DFT results

K3P (P63/mmc), (10-10) surface, 9.9 Å film | PBE+D3 | WF: 1.94 eV
MgZnO2 (Cm) | PBE0+D4 | calculated width of the largest electronic gap close to E_F: 4.177 eV | calculated E_gap (HOMO-LUMO): 4.177 eV; vs lab value: MgZnO2 (alloy, P63mc): band gap 4.5 eV (film)
TaWMo (No. 156), (11-20) slab, film thickness 11.3 Å | rev-vdW-DF2 | near-Fermi-level density of states (DOS, window half-width ≈ 0.2 eV): 0.665 states/eV per atom
Ti3InO6 (No. 146) | PBE+rVV10L (remark: doubtful: it includes the strain energy of another functional's geometry) | alloy formation enthalpy from the R-3c parent compounds In2O3 and Ti2O3: 92.14 meV/atom
RuPdSi2 (No. 4), (001) slab, film thickness 14.2 Å | optB86b-vdW (remark: doubtful: it includes the strain energy of another functional's geometry) | E_surf: 2.04 J m⁻²
Heusler TiFe2Sn (No. 225), (110) slab, film thickness 8.4 Å | DFT-r2SCAN (remark: doubtful) | near-Fermi-level density of states (DOS, window half-width ≈ 0.2 eV): 0.852 states/eV per atom | spin polarisation of the electronic states near the Fermi level: -31.64 % | maximum site-projected spin moment: 2.398 μB
TaAs (I41md) | DFT-PBE (remark: doubtful: it includes the strain energy of another functional's geometry) | heat of formation: -0.51 eV atom⁻¹
CoNiGe2 (No. 31) | BLYP | near-Fermi-level density of states (DOS, window half-width ≈ 0.4 eV): 0.445 states/eV per atom
TiTaCN (R3m), V substituting for Ti, 1 in 13 | DFT-PBEsol | substitutional energy: 1.39 eV
TiNbInC (No. 187), (11-20) slab, film thickness 6.3 Å | DFT-r2SCAN | WF: 3.63 eV
Mn2As (dimanganese arsenide), thin film exposing the (100) face, thickness ≈ 7 Å, Fe substituted for the outermost Mn | PW91 | near-Fermi-level density of states (DOS, window half-width ≈ 0.2 eV): 0.808 states/eV per atom | spin polarisation of the electronic states near the Fermi level: -14.34 % | maximum site-projected spin moment: 3.188 μB
AgCu2Al3 (C2), (100) surface, 6.8 Å film | DFT-r2SCAN (remark: doubtful: it includes the strain energy of another functional's geometry) | E_surf: 0.61 J m⁻²